DFT results

According to r2SCAN, YTaON₂ in Ama2 has a magnetic moment of 0.00 μB/atom.
According to HSE06, Th₂N₂Te in I4/mmm has a volume per atom of 21.9 Å^3/atom. In the lab, it shows a volume of 21.81 Å³/atom (diffraction).
At the r2SCAN level, Ta5B12H in P1 (no spin) shows an E_form of -0.59 eV per atom.
At the r²SCAN+rVV10 level, Pb₆BeI₁₄ in R3 shows a volume per atom of 42.4 Å^3/atom.
According to VASP (PBE-TS), STF-type GeO2 at 395 K and 8 bar (SF6 alone) has an isosteric heat of adsorption (Q_st) of 50.1 kJ mol⁻¹ and an activation barrier for diffusion in the crystal of 11.5 RT.
At the r2SCAN level, Ba2Hf5Be12 in R-3m shows a maximum local moment m_max of 0.09 μ_B, a spontaneous magnetization of 0.02 T, an absolute value of the spin polarization at E_F of 0.0 % and a lowest energy among non-FM spin configurations, referenced to FM of 4 meV per magnetic atom.
According to r2SCAN, K2Mg2Be3F12 in P213 has a magnetic moment of 0.00 μB/atom.
According to r2SCAN, the (311) surface plane of CaAuSn in F4̄3m has a surface formation energy of 0.87 J/m2.
At the HSE06 level, Li₂ZnHfO₄ in P2/c shows a calculated minimum direct energy gap of 6.36 eV.
According to r²SCAN+rVV10, Th₂HfTe₃S₃ in P6̄2m has a volume per atom of 24.5 Å^3/atom.
According to our DFT code (PBEsol), Si: silicon with 1 B and 2 O added, and 2 Si removed, in charge state −1, structure 7c752b has an energy relative to the starting structure of 0.29 eV.
At the r2SCAN level, the (001) surface plane of Ra₂PdAu in P2₁/m shows a WF of 1.89 eV.